1. barium disilicate [#62]: hybrid DFT (HSE06) calculated smallest direct gap 6.77 eV
2. CaHf2O5 [Cmcm]: hybrid DFT (HSE06) calculated smallest direct gap 6.38 eV
3. (NH<sub>4</sub>)<sub>2</sub>NaAgZn<sub>4</sub>F<sub>12</sub> [#6]: DFT (r2SCAN) calculated smallest direct gap 3.29 eV
4. AsP6 [P2]: hybrid DFT (HSE06) calculated smallest direct gap 2.11 eV, calculated energy gap including spin-orbit interaction 2.02 eV
5. copper(I) vanadate [#121]: hybrid DFT (HSE06) calculated smallest direct gap 2.01 eV; vs measured: optical gap = 1.17 eV (roughly, at an unstated temperature, by diffuse reflectance, on a powder)
6. NiSbAsO<sub>4</sub> [#55]: r²SCAN+U calculated smallest direct gap 3.01 eV
7. wulfenite (lead molybdate) [#88]: r²SCAN+U calculated smallest direct gap 3.16 eV
8. BeGaSiN3 [P21]: hybrid DFT (HSE06) calculated smallest direct gap 5.64 eV, calculated energy gap including spin-orbit interaction 5.64 eV, calculated density 4.44 g/cm3, energy relative to the most stable decomposition products 44 meV per atom